First-principles data

O'3-sodium nickel dioxide | SCAN | largest spin moment on one atom 0.903 μB; vs experiment: ordered moment 1 μB (monoclinic Jahn-Teller distorted layered structure, powder, for Ni, neutron diffraction)
NaMnO2 (P2/c), -0.8% biaxial strain in the (010) plane | DFT (PBEsol) | largest spin moment on one atom 3.422 μB | energy relative to the unstrained cell 1.140 meV/atom | mean in-plane stress, positive in tension -1.883 GPa; vs experiment: unstrained NaMnO2 (C2/m): ordered moment 2.92 μB (for Mn)
EuB2Si2 (I4/mcm, No. 140) | PBE+U | largest spin moment on one atom 6.710 μB
Ag2V9O19 (C2/m, No. 12) | PBE+U | largest spin moment on one atom 1.240 μB
MgMnV4O8 (Imm2, No. 44) | PBE+U | largest spin moment on one atom 4.550 μB
K4NiBi2 (C2221, No. 20) | DFT (PBE) | largest spin moment on one atom 0.810 μB
Cr2SiO5 (Cmc21) | DFT (r2SCAN) | largest spin moment on one atom 2.900 μB
Co5Ni3Al18 (Cm, No. 8) | DFT (PBE) | largest spin moment on one atom 0.000 μB
HgMnS2 (Cm, No. 8), biaxially strained by -1.6% in the (001) plane | RPBE | largest spin moment on one atom 4.425 μB
Sr2Cr2Ti4O13 (C2/m) | PBE+U | largest spin moment on one atom 2.890 μB
Mg2MnAs2O8 (P21/c, No. 14) | PBE+U | largest spin moment on one atom 4.640 μB
Gd2Re3Ge2Si2 (P21/c) | PBE+U | largest spin moment on one atom 6.900 μB
cubic barium ruthenium trioxide | HSEsol | largest spin moment on one atom 1.266 μB
GdLaBr6, freestanding sheet, with the lattice vectors of GdYBr6 | DFT-LDA | largest spin moment on one atom 6.903 μB
Mo4AlS8 (F-43m) | DFT (PBE) | largest spin moment on one atom 0.097 μB
EuHfO2Cl2 (P4mm, No. 99) | DFT (r2SCAN) | largest spin moment on one atom 6.460 μB
ordered CrI0.5Br2.5, freestanding sheet, +2% equibiaxial in-plane strain | DFT (PBEsol) | largest spin moment on one atom 2.771 μB | energy relative to the unstrained cell 4.355 meV/atom | mean in-plane stress, positive in tension 0.760 N/m
Mn7NiCr4O16 (C222, No. 21) | DFT (r2SCAN) | largest spin moment on one atom 4.460 μB
Fe2Co4InSi (R-3m, No. 166) | DFT (PBE) | largest spin moment on one atom 2.838 μB
NaAg3Cr2O6 (Pc, No. 7) | PBE+U | largest spin moment on one atom 2.870 μB
Na2Co2C3O9 (Amm2, No. 38) | PBE+U | largest spin moment on one atom 2.700 μB
ordered Ba0.5Ca0.5VO3 (P4/mmm, No. 123), with the lattice vectors of SrCaV2O6 | DFT (PBE) (remark: doubtful) | largest spin moment on one atom 0.335 μB
LiMnO2 (lithium manganese dioxide) (P-1, No. 2), biaxially strained by -1.5% in the (001) plane | hybrid DFT (HSE06) | largest spin moment on one atom 3.701 μB; vs experiment: LiMnO2 (Pmmn): ordered moment 3.69 μB (for Mn, at 11 K, by neutron diffraction, on a powder)
LiCo5O8 (Pmna, No. 53) | PBE+U | largest spin moment on one atom 2.930 μB